[GGA-PBEsol] NbZrTi2Si8 [Amm2]: ΔHf = -0.65 eV/atom
[r²SCAN] Hf2SnBaO6 [P4/mmm]: ΔHf = -3.09 eV/atom
[PET-OMAD-S (machine-learned potential)] Bi2Cd [I4122]: ΔHf = 0.11 eV/atom
[PET-OMat-S (machine-learned potential)] Cr2NiSe4 [Fd-3m]: ΔHf = -0.45 eV/atom
[GGA-PBEsol] Hg4SSeTe2 [Pm]: ΔHf = -0.13 eV/atom
[PET-OMat-S (machine-learned potential)] Mg4YSr [P63mc]: ΔHf = -0.06 eV/atom
[DFT-LDA] W2SeTe3 [P-6m2] (remark: doubtful: it includes the strain energy of another functional's geometry): ΔHf = -0.19 eV/atom
[GGA-PBE] ZrSiO4 [R-3m]: ΔHf = -2.36 eV/atom; vs lab value: ZrSiO4 (phase not stated): formation enthalpy = -2033 kJ/mol, or -3.512 eV/atom (298 K)
[PBE+D3(BJ)] ScBi2CuSe5 [P3m1]: ΔHf = -0.64 eV/atom
[GGA-PBE] NbTa4C5 [R-3m]: ΔHf = -0.65 eV/atom
[GGA-PBEsol] Sc2GaBN4 [Pm]: ΔHf = -1.17 eV/atom
[MACE-MPA-0 (machine-learned potential)] Ir2CoPdSi8 [R-3m]: ΔHf = -0.40 eV/atom
[GGA-PBEsol] Cd2STe [C2/m]: ΔHf = -0.36 eV/atom
[rev-vdW-DF2] SnCdO2 [P4mm]: ΔHf = -1.12 eV/atom
[GGA-PBE] HfZr3Se8 [P-43m] (remark: doubtful: it includes the strain energy of another functional's geometry): ΔHf = -1.08 eV/atom
[GGA-PBE] Fe9Y4Si5 [R3m]: ΔHf = -0.49 eV/atom
[PBE+D3(BJ)] sodium tetraiodoindate (NaInI4) [P3m1]: ΔHf = -0.85 eV/atom
[GGA-PBE] Al4NP2As [R3m]: ΔHf = -0.51 eV/atom
[GGA-PBE] lanthanum niobate (LaNbO4) [P-4m2]: ΔHf = -2.83 eV/atom
[GGA-PBE] Mg4As2S [P4/mmm]: ΔHf = -0.55 eV/atom
[r²SCAN] half-Heusler BiFeNb: ΔHf = 0.16 eV/atom
[GGA-PBEsol] SnHfZn4O8 [P2/m]: ΔHf = -1.96 eV/atom
[GGA-PBEsol] MoReS4 [P-3m1] (remark: doubtful: it includes the strain energy of another functional's geometry): ΔHf = -0.82 eV/atom
[DFT-LDA] Al4PN3 [P-43m]: ΔHf = -1.20 eV/atom
[RPBE] MoNbSe4, atomically thin sheet: ΔHf = -0.70 eV/atom
[GGA-PBE] Zr3NbTi4Si8 [Pmm2]: ΔHf = -0.49 eV/atom
[GGA-PBEsol] Pd3Pb2Ge [R-3m] (remark: doubtful: it includes the strain energy of another functional's geometry): ΔHf = -0.25 eV/atom
[MACE-MPA-0 (machine-learned potential)] TiSiC2 [P-4m2]: ΔHf = 0.00 eV/atom
[vdW-DF-C09] Zr2GeSiO8 [C2/m]: ΔHf = -2.94 eV/atom
[GGA-PBEsol] Sn2Cu3Ag3 [R-3m] (remark: doubtful: it includes the strain energy of another functional's geometry): ΔHf = 0.07 eV/atom
[WC] AgCo2Ni [P4mm] (remark: doubtful: it includes the strain energy of another functional's geometry): ΔHf = 0.21 eV/atom
[PBE+D3(BJ)] NaSb [Fm-3m]: ΔHf = 0.22 eV/atom; vs lab value: NaSb (P21/c): formation enthalpy = -62.75 kJ/mol (298.15 K, National Bureau of Standards selected value)